DFT results

| crystal | space group | case | method | result | measured |
|---|---|---|---|---|---|
| Rb2HOBr (100) surface | #11 | 13.1-Å-thick slab | HSE06 hybrid DFT | VBM depth below vacuum 5.27 eV | - |
| SbSe2 | - | sheet | DFT-LDA | electron work function 5.59 eV | - |
| Cu6MnWSe8 | P-4m2 | neutral Se vacancy (next to 3 Cu and 1 Mn), 32-atom cell | HSE06 hybrid DFT | computed width of the largest electronic gap close to E_F 0.326 eV; computed ε(lowest unoccupied) − ε(highest occupied) 0.266 eV; net magnetic moment of the simulation cell (spin only) 8 Bohr magnetons; max. atomic spin moment m_s 4.343 Bohr magnetons | - |
| FeCoPt2Ni3 | P2/m | - | MACE-MPA-0 (machine-learned potential) | bulk modulus B_0 206 GPa | - |
| Ga2AsSb (001) surface | #4 | 10.9-Å-thick slab | HSE06 hybrid DFT | electron work function 3.89 eV | - |
| Ag3Cu | #166 | - | EAM (force field) | G_Hill 36.69 GPa; VRH-averaged elastic modulus E 99.67 GPa; single-crystal elastic constant C11 181.4 GPa; single-crystal elastic constant C12 91.57 GPa; single-crystal elastic constant C13 81.44 GPa; single-crystal elastic constant C33 185.0 GPa | - |
| Sn4SiGe3 | #25 | - | r2SCAN meta-GGA | cell parameter a 4.288 Å; lattice parameter b 4.302 Å; unit cell dimension c 12.28 Å | - |
| Cs2GeI4 | #139 | - | HSEsol | conduction-band effective mass 0.16 m_0 | - |
| SrInAlTe4 | #125 | - | r2SCAN+rVV10 | conduction-band effective mass 0.24 m_0 | - |
| MgHf4N5 | - | film, in (001) orientation,, ≈9-Å-thick layer, film plane {100} in the underlying cubic frame | optB86b-vdW | electron work function 2.20 eV | - |
| Mg2Pd3Sb | C2/m | - | GAM | near-Fermi-level density of states (DOS, window half-width ≈ 0.4 eV) 0.352 states/eV per atom | - |
| VIrCoAl | F-43m | (110) surface, 6.2 Å film | SevenNet-0 (machine-learned potential) | surface energy per unit area 1.92 J/m^2 | - |
| WRh3Al2 | #123 | - | r2SCAN+SOC | near-Fermi-level density of states (DOS, window half-width ≈ 0.2 eV) 0.289 states/eV per atom | - |
| SrZnO2 (strontium zinc oxide) | #62 | - | DFT-LDA | computed band gap E_g 2.24 eV | SrZnO2 (Pnma): band gap = 3.95 eV (nanostructure, optical absorption edge) |
| Mg2Y3Sc | P4/mmm | (101) surface, 3.5 Å film | r2SCAN+SOC | near-Fermi-level density of states (DOS, window half-width ≈ 0.2 eV) 2.165 states/eV per atom | - |
| Sn2GeSi | #40 | - | PET-OMat-S (machine-learned potential) | G_Hill 26.06 GPa; VRH-averaged elastic modulus E 65.85 GPa; polycrystalline Poisson's ratio ν (Hill average) 0.264; Vickers hardness predicted by an empirical model 3.934 GPa; longitudinal wave velocity of the polycrystalline aggregate 4.092 km s⁻¹; polycrystalline transverse sound velocity 2.318 km s⁻¹ | - |